Task: estimate the PBEsol result for In2Ga2SbBi3 in Pm (-3.6% biaxial strain in the (001) plane).
Answer: average volume per atom 26.4 Å3/atom

Task: estimate the PET-OMAD-S (machine-learned potential) result for orthorhombic ordered Zr0.2Ti0.8N in Immm (+1% (001) biaxial strain).
Answer: average volume per atom 10.0 Å3/atom

Q: What does GFN1-xTB (tight binding) give for orthorhombic Al8As7Bi in Pmm2?
A: The average volume per atom is 23.5 Å3/atom.

Q: What does PBEsol give for Mn3InN in Pm-3m?
A: The average volume per atom is 11.3 Å3/atom.

Q: What does revPBE give for cubic PZT 50/50 in Fm-3m?
A: The average volume per atom is 13.8 Å3/atom.

Task: estimate the rVV10 result for hexagonal ordered W0.25Mo0.75Te2 in P-6m2 (+1% strain applied along the [1-100] axis).
Answer: average volume per atom 26.7 Å3/atom

Q: What does PBE give for rhombohedral Li2Co3NbO8 in R-3m (-3% strain applied along the [1-100] axis)?
A: The average volume per atom is 9.7 Å3/atom.

Task: estimate the PBEsol result for GeS in R3m (-2% uniaxial strain along [0001]).
Answer: average volume per atom 19.1 Å3/atom
Experimentally, unstrained GeS (Pnma) has a volume of 20.48 Å³/atom (diffraction).

Q: What does MACE-MPA-0 (machine-learned potential) give for trigonal ZrTaW4N6 in P3m1?
A: The average volume per atom is 10.5 Å3/atom.

Q: What does PBE+D3(BJ) give for VReSTe3 in P3m1 (at 2 GPa)?
A: The average volume per atom is 20.2 Å3/atom.

Task: estimate the PBE result for In2PN in P3m1.
Answer: average volume per atom 21.0 Å3/atom

Task: estimate the PBEsol result for CePtBi in F-43m.
Answer: average volume per atom 25.8 Å3/atom